{"formula": "monoclinic La₂O₆ScTi(010) surface", "sg": "P2₁/c, No. 14", "case": "8.5 Å thick", "xc": "r2SCAN+D3(BJ)-ATM", "ionization potential [eV]": 2.87}
{"formula": "cubic NiRhZn₂", "sg": "Fm3̄m, No. 225", "xc": "r2SCAN+rVV10", "calculated band gap [eV]": 0.00}
{"formula": "orthorhombic HfMoO₈V₂(100) surface", "sg": "Cmm2, No. 35", "case": "9.8 Å thick", "xc": "r2SCAN", "remark": "doubtful: it includes the strain energy of another functional's geometry", "surface energy [J/m2]": 0.94}
{"formula": "MgY6Ru5", "sg": "Immm", "case": "(001) surface, 21.6 Å film", "xc": "HSE06", "calculated band gap [eV]": 0.00}
{"formula": "rock-salt NpSb", "xc": "PBEsol+D3(BJ)-ATM", "density of states within about 0.2 eV of the Fermi level [states/eV per atom]": 4.215, "mean Fermi velocity [10⁵ m/s]": 0.651, "spin polarisation near the Fermi level [%]": 96.50, "largest spin moment on one atom [μB]": 3.600, "measured": "ordered moment = 2.5 μB (polycrystal, for Np)"}
{"formula": "orthorhombic Al₄TaTi", "sg": "Cmcm, No. 63", "xc": "MACE-MPA-0 (machine-learned potential)", "volume [Å³/atom]": 15.8}
{"formula": "C₃NH₅Br", "case": "2D slab", "xc": "r2SCAN", "lattice constant a [Å]": 5.541, "lattice constant b [Å]": 9.009, "height between the outermost atoms [Å]": 3.886}
{"formula": "H2MnOCl2", "sg": "Pnma", "xc": "PBEsol", "largest spin moment on one atom [μB]": 4.206}